cubic Laves phase Pt2La, point defect Ni(Pt), 1 in 16 / HSE06 / N(E) within ~0.4 eV of EF 0.366 states/eV per atom
zinc-blende CdSe [F-43m] / r2SCAN / hole effective mass (harmonic mean over directions) 0.232 m_e; vs measured: CdSe (P63mc): hole mass 0.6 m_e (density-of-states)
ordered Hg₀.₂₅Zn₀.₇₅S [Pmn2₁, #31], boron substitutional on zinc (site 1 of 2), 16.7% B / mTASK / calculated largest energy gap near the Fermi level 1.598 eV / calculated highest occupied to lowest unoccupied eigenvalue gap 0.000 eV
VMo2WSe8 [Pmm2], point defect Vac(Se)^{×} (next to 2 Mo and 1 V), 24-atom cell / r²SCAN+rVV10 / N(E) within ~0.4 eV of EF 0.269 states/eV per atom / spin polarization near the Fermi level -13.11 % / total spin magnetic moment of the cell 1.692 Bohr magnetons / maximum spin magnetic moment on a single atom 1.398 Bohr magnetons
Ta2TiK3O9 [P-3m1], point defect V(Ta)^{×}, 30-atom cell / r2SCAN (remark: doubtful: the cell, or its vacuum, may be too small for this result) / mean outward displacement of first-shell atoms from the defect site 0.234 angstrom / maximum atomic displacement in the host lattice 0.706 angstrom
Nb4AsP3 [Pc], point defect V(P)^{×} (site 2 of 3), 32-atom cell, from the pure elements / HSE06 (remark: doubtful: it includes the strain energy of another functional's geometry) / defect formation energy 4.88 eV
zinc-blende MgS, point defect S(i)^{×}, 54-atom cell / HSE06 / calculated largest energy gap near the Fermi level 3.773 eV / calculated highest occupied to lowest unoccupied eigenvalue gap 3.773 eV
pyrite-type SiN2, vanadium-on-silicon substitution, 1 in 16 / r²SCAN+rVV10 / total spin magnetic moment of the cell 1 Bohr magnetons / maximum spin magnetic moment on a single atom 1.051 Bohr magnetons
Mo2S3Te [Pmm2], neutral Mo vacancy (site 4 of 4), 24-atom cell / TM (remark: doubtful: the moment doesn't fit the electron count, so bands are partly filled on this k-mesh) / total spin magnetic moment of the cell 2.771 Bohr magnetons / maximum spin magnetic moment on a single atom 0.301 Bohr magnetons
(110) ZnSr2PAs surface [Cmc2_1], 16.3 Å film / HISS (remark: doubtful: it includes the strain energy of another functional's geometry) / specific surface energy 0.94 J/m²
AlGa3P3As [Pm], point defect Hg(Al), 1 in 4 / r2SCAN / lattice constant a 6.445 angstrom / unit-cell parameter b 3.877 angstrom / c 6.775 angstrom / ⟨dNN⟩ (dopant site, 4-fold coordination) 2.529 angstrom / change in average atomic volume 1.151 %
FeRuTe4 [P2/m], point defect I(Te) (3-fold site), 1 in 16 / r²SCAN+rVV10 (remark: doubtful: the run may have ended in a false, metastable or unconverged electronic or spin state) / total spin magnetic moment of the cell 5 Bohr magnetons / maximum spin magnetic moment on a single atom 2.535 Bohr magnetons
Ca3PClIBr [Pmmm] / HSE06 (remark: doubtful: the cell and its end members may not have kept one structure) / enthalpy of mixing ΔH_mix from the P4/mmm end members Ca3PClBr2 and Ca3PClI2 3.944 meV/atom
(11-20) Co2VSi3 surface [R3m], 7.5 Å film / HISS / E_vac − EF 4.85 eV
AuSc5Mg4 [P4/mmm], point defect Ag(Mg) (8-fold site), 1 in 16 / WC / N(E) within ~0.4 eV of EF 1.070 states/eV per atom
Rh2InP [Pmmn], (100) surface, 3.5 Å film / LDA / E_vac − EF 4.61 eV
FeLiCsS2 [Cmme] / r2SCAN / lattice constant a 5.654 angstrom / unit-cell parameter b 14.12 angstrom / c 5.855 angstrom
AlGa2AgLa [I-4m2] / PBEsol / E_f -0.55 eV atom⁻¹
GaAl3Mg2S4Se4 [P1] / r2SCAN / enthalpy of mixing ΔH_mix from the P1 end members MgGa2S2Se2 and MgAl2S2Se2 0.704 meV/atom
GaIn7Te4Se4 [Pm], point defect Bi(Te) (site 1 of 4), 1 in 8 / r²SCAN+D4 (remark: doubtful: the moment doesn't fit the electron count, so bands are partly filled on this k-mesh) / total spin magnetic moment of the cell 0.556 Bohr magnetons / maximum spin magnetic moment on a single atom 0.186 Bohr magnetons
AgZn2MnS4 [I-42m], Ga substituting for Zn, 1 in 8 / HSE06 / substitution energy -1.07 eV
(110) Zn5Pd4Zr surface [P4/mmm], 8.7 Å film / BEEF-vdW (remark: doubtful: it includes the strain energy of another functional's geometry) / specific surface energy 1.20 J/m²
ZrGeO4 [P2_1/c] / HSE06 / calculated band-gap energy 4.32 eV
(11-20) Ga2In2P3As surface [P3m1], 4.0 Å film / r²SCAN+D3(BJ) / E_vac − E_CBM 3.66 eV
InAl3As2P2 [Pmm2] / GFN1-xTB (tight binding) / polycrystalline transverse sound velocity 2.675 km/s / θD from elastic constants 315.7 K
Ni5Mn [Cmmm] / PBEsol+SOC / N(E) within ~0.2 eV of EF 1.186 states/eV per atom / maximum spin magnetic moment on a single atom 3.066 Bohr magnetons / maximum absolute m_orb over all atomic sites 0.036 Bohr magnetons
NiCo3Si2 [Pmn2_1], point defect Ni(Si)^{×} (next to 8 Co and 2 Ni), 24-atom cell / PBEsol / N(E) within ~0.4 eV of EF 0.968 states/eV per atom / spin polarization near the Fermi level -24.87 % / total spin magnetic moment of the cell 7.727 Bohr magnetons / maximum spin magnetic moment on a single atom 0.768 Bohr magnetons
Ca6PdBi2 [P-62m], (10-10) surface, 7.2 Å film / optB88-vdW / E_vac − EF 3.14 eV
(110) SnSrO3 surface [Cmcm], 6.1 Å film / HISS / calculated band-gap energy 4.21 eV; vs measured: SnSrO3 (Pnma): optical gap 3.88 eV (298 K, direct allowed, undoped sample, UV-visible absorption)
LuAlSi [Cmcm] / HISS / N(E) within ~0.4 eV of EF 0.227 states/eV per atom
YInO3 [P63cm], As substituting for In, 1 in 6 / PBEsol / calculated largest energy gap near the Fermi level 1.394 eV / calculated highest occupied to lowest unoccupied eigenvalue gap 1.394 eV; vs measured: undoped YInO3 (P63cm): band gap 3.8 eV (powder, diffuse reflectance edge)
Mg2LaY2 [Cmcm], (001) surface, 8.2 Å film / r2SCAN / N(E) within ~0.2 eV of EF 1.269 states/eV per atom